Within LDA, rock-salt ZnS in Fm-3m is found to have an average volume per atom of 15.3 Å³/atom. When ZnS (P63mc) is measured, the volume is 19.81 Å³/atom (diffraction).
Li2Si in R-3m, #166 was studied in PBE, where its density of electronic states g(E) within roughly 0.4 eV on either side of the Fermi level equals 0.190 states/eV per atom.
VSi3C4 in P3m1, #156 was studied in PBE, where its density of electronic states g(E) within roughly 0.4 eV on either side of the Fermi level equals 0.254 states/eV per atom, its degree of spin polarisation around EF equals 9.48 % and its max. atomic spin moment ms equals 0.369 Bohr magnetons.
The (010) surface plane of WMoSi4 in Cmmm, #65 (11.7 Å film) was studied in PBEsol, where its density of electronic states g(E) within roughly 0.2 eV on either side of the Fermi level equals 0.416 states/eV per atom.
A sheet of MgCdI4 in C2/m (1 layer) was studied in PBE0@PBE, where its valence band maximum below the vacuum level equals 7.29 eV.
A neutral zinc antisite on the cadmium site in CdZnSSe in Pmm2, #25 (under +0.75% of biaxial strain in the (100) plane ({100} on the underlying tetragonal axes), 32-atom cell) was studied in PBEsol, where its average outward displacement of the defect's nearest neighbors equals -0.152 Å and its max. displacement of host atoms equals 0.161 Å.
The (10-10) surface plane of SnSi3 in P-3m1, #164 (10.5 Å film, hydrogen-capped) was studied in PBE, where its conduction band minimum below the vacuum level equals 3.95 eV.
Within PBEsol, MnCoSn2 in Fm-3m, #225 (remark: not the ground state) is found to have a cell parameter a of 6.310 Å.
W2GeSi3 in Cm, #8 was studied in LDA, where its density of electronic states g(E) within roughly 0.4 eV on either side of the Fermi level equals 0.166 states/eV per atom.
Within MACE-MPA-0+D3(BJ) (machine-learned potential), In3GaAsP3 in Pm, #6 is found to have an average volume per atom of 25.1 Å³/atom.
The (001) surface plane of NaCl (common salt) (11.2 Å film) was studied in PBEsol, where its conduction band minimum below the vacuum level equals 1.68 eV. In experiments on NaCl (rock salt, Fm-3m), the electron affinity is 0.5 eV (single crystal, from lowering of Na work function at Na colloids in NaCl, photoconductivity versus photoemission threshold).
A (110)-oriented slab of PbSnTe2 (about 10 Å thick ({100} on the underlying cubic axes)) was studied in HSE06@PBE, where its conduction band minimum below the vacuum level equals 3.59 eV.